Computed values

CdNiTiTe4 (space group R3m), two-dimensional structure, 1 layer by DFT-LDA (remark: doubtful) → work function 4.8 eV
PtNiGeSi (space group Pmc21), (010) surface, 11.9 Å film by r2SCAN meta-GGA → calculated band gap 0.0 eV
Hg3Zn3Se3TeS2 (space group P31m) by Stillinger-Weber (force field) → transverse speed of sound in a polycrystal 1.937 km/s, elastic Debye temperature 220.6 K
NiSbS (space group P213), neutral S-on-Sb antisite, 24-atom cell, from the pure elements by r2SCAN meta-GGA → formation energy 0.6 eV
ordered NiP0.5As0.5 (space group C2/m) by DFT (PBEsol) → lattice constant a 11.48 Å, lattice constant b 3.490 Å, lattice constant c 6.054 Å
beta-tin(IV) nitride (space group P63/m) by HSE06 hybrid DFT → calculated band gap 1.4 eV; vs expt.: Sn3N4 (Fd-3m): band gap 1.6 eV (powder, soft X-ray absorption and emission spectroscopy)
CdZnSe2 (space group Cm), (010) surface, 8.3 Å film by DFT (PBE) → calculated smallest direct gap 1.806 eV; vs expt.: bulk CdZnSe2 (alloy, F-43m): band gap 2.1 eV (experimental value quoted from Adachi's 2009 compilation)
Nb2RhGa (space group Pmmm) by DFT (PBE) → calculated band gap 0.0 eV
VCrPt4 (space group C2/m), (100) surface, 16.8 Å film by DFT (PBE) (remark: not the ground state) → mean distance to the nearest neighbour 2.675 Å, distance between the film's outermost nuclei 15.33 Å, shortest distance between two atoms 2.634 Å
ordered Ge0.5Si0.5O2 (space group C2221), (110) surface, 5.0 Å film by PBE0@PBE → calculated band gap 7.1 eV
lanthanum monoxide (space group Fm-3m), (110) surface, 5.4 Å film by DFT (PBE) → work function 2.4 eV
boron nitride (space group P-6m2) by rVV10 → volume 9 Å³/atom; vs expt.: BN (F-43m): volume 5.91 Å³/atom (diffraction)
Mg3CdHg5Zn3S12 (space group P31m), neutral vacant Hg site (site 2 of 3), 24-atom cell, from the pure elements by SevenNet-l3i5 (machine-learned potential) → formation energy 2.0 eV
Al2InGa3N3P3 (space group P31m), neutral vacant P site (next to 1 Al and 3 Ga), 36-atom cell, from the pure elements by r2SCAN meta-GGA → formation energy 1.7 eV
NbMoCo4 (space group F-43m) by r2SCAN meta-GGA → density of states within about 0.4 eV of the Fermi level 1.611 states/eV per atom
BiSbSeTe2 (space group R3m), two-dimensional structure, 2 layers by HSE06@PBE → calculated smallest direct gap 0.728 eV